## ε-indium(II) selenide (P-6m2, No. 187)
HSE06@PBE results
calculated E$_{g}$^dir: 0.890 eV
observed: band gap = 1.31 eV (4 K, near-band-edge photoluminescence peak)

## NaSb$_{2}$NbO$_{6}$ (P4mm, No. 99), at 4 GPa
optB86b-vdW results
calculated E$_{g}$^dir: 1.200 eV

## PbSiC$_{2}$ (R3m, No. 160), on the lattice of SnSiC2
HSE06@PBE results
calculated E$_{g}$^dir: 1.948 eV

## RbBr (rubidium bromide) (Pm-3m, No. 221), +1% biaxial strain in the (001) plane
LDA results
calculated E$_{g}$^dir: 4.147 eV
observed: unstrained RbBr (rock salt, Fm-3m): band gap = 7.2 eV (mostly low-temperature values)

## ordered Ge$_{0.5}$Sn$_{0.5}$Se$_{2}$, free-standing 2D crystal
PBE0@PBE results
calculated E$_{g}$^dir: 1.578 eV

## Al$_{3}$GaIn$_{2}$As$_{6}$ (Cm, No. 8)
GLLB-SC results
calculated E$_{g}$^dir: 1.188 eV

## LaBaLiTeO$_{6}$ (F-43m, No. 216)
HSE06@PBE results
calculated E$_{g}$^dir: 5.685 eV

## WSi$_{2}$ (tungsten silicide) (P6$_{4}$22, No. 181), on the lattice of CrSi2
HSE06 results
calculated E$_{g}$^dir: 1.309 eV

## cubic perovskite HgCsF$_{3}$, +2% biaxial strain in the (001) plane
GW (G0W0 from PBE) results
calculated E$_{g}$^dir: 4.093 eV

## Al$_{2}$YLaO$_{6}$ (Fm-3m, No. 225)
HSE06@PBE results
calculated E$_{g}$^dir: 4.898 eV

## TiSiO$_{4}$ (titanium orthosilicate) (F-43m, No. 216), +1.5% biaxial strain in the (001) plane
HSE03 results
calculated E$_{g}$^dir: 5.536 eV

## Ga$_{2}$B$_{2}$N$_{3}$P (Pmm2, No. 25), at 2 GPa
PBE0 results
calculated E$_{g}$^dir: 3.626 eV

## ordered Ge$_{0.5}$Sn$_{0.5}$O$_{2}$ (P-6m2, No. 187)
PW91 results
calculated E$_{g}$^dir: 1.045 eV

## Ti$_{2}$ZrPb$_{3}$O$_{9}$ (P4/mmm, No. 123)
HSEsol results
calculated E$_{g}$^dir: 2.990 eV

## CaTiO$_{3}$ (calcium titanium trioxide) (Amm2, No. 38)
HSE06+D3(BJ)-ATM results
calculated E$_{g}$^dir: 4.452 eV
observed: CaTiO3 (orthorhombic perovskite, Pnma): smallest direct gap = 3.5 eV (Gamma-Gamma, approximate)

## PtHfS$_{4}$ (P2/m, No. 10), +0.75% biaxial strain in the (100) plane
HSE06@PBE results
calculated E$_{g}$^dir: 1.908 eV

## ordered In$_{0.5}$Ga$_{0.5}$As (P3m1, No. 156)
r2SCAN results
remark: doubtful: the gap is so narrow that the bands may be crossed or inverted
calculated E$_{g}$^dir: 0.072 eV
observed: In0.5Ga0.5As (alloy, F-43m): band gap = 0.81 eV

## ordered Mg$_{0.5}$Hg$_{0.5}$In$_{2}$S$_{4}$ (F-43m, No. 216), +3% biaxial strain in the (110) plane
HSE06 results
calculated E$_{g}$^dir: 1.661 eV

## Hg$_{5}$CdSe$_{6}$ (P1, No. 1)
r2SCAN results
calculated E$_{g}$^dir: 1.121 eV

## LiAgF4 (P21/c)
PBEsol results
calculated E$_{g}$^dir: 1.632 eV

## Cs2AuInBr6 (Pmn21)
PBE+D3 results
calculated E$_{g}$^dir: 0.608 eV

## SrTiO$_{3}$ (strontium titanium oxide) (P4mm, No. 99), on the lattice of BaTiO3
HSE06 results
calculated E$_{g}$^dir: 3.957 eV
observed: unstrained SrTiO3 (cubic perovskite): smallest direct gap = 3.75 eV (Γ-Γ)

## SnBa$_{3}$O$_{4}$, free-standing 2D crystal
PBEsol results
calculated E$_{g}$^dir: 0.896 eV

## ScGaBN$_{3}$ (P3m1, No. 156), on the lattice of GaAlBN3
PBEsol results
calculated E$_{g}$^dir: 2.476 eV

## ordered Sc$_{0.875}$Ga$_{0.125}$N (P-6m2, No. 187)
PBE results
calculated E$_{g}$^dir: 1.482 eV

## ordered Hf$_{0.5}$Ti$_{0.5}$O$_{2}$ (P-4m2, No. 115)
HSE06 results
calculated E$_{g}$^dir: 3.984 eV

## ordered Ba$_{0.5}$Sr$_{0.5}$ZrO$_{3}$ (Cmcm, No. 63), +1.6% biaxial strain in the (001) plane
HSE06@PBE results
calculated E$_{g}$^dir: 5.239 eV

## anhydrite (CaSO4) (Cmcm), -2.4% biaxial strain in the (001) plane, other dimensions held
HSE06@PBE results
calculated E$_{g}$^dir: 8.949 eV

## PbZnSSe (R3m), on the lattice of CdZnSSe
HSE06@PBE results
calculated E$_{g}$^dir: 1.733 eV

## ordered Sr$_{0.5}$Ca$_{0.5}$HfO$_{3}$ (Imm2, No. 44)
revPBE results
calculated E$_{g}$^dir: 4.357 eV

## RuLiN (P6$_{3}$mc, No. 186)
TPSS results
calculated E$_{g}$^dir: 0.976 eV

## HfSiC$_{2}$ (P6$_{3}$mc, No. 186)
AM05 results
calculated E$_{g}$^dir: 1.050 eV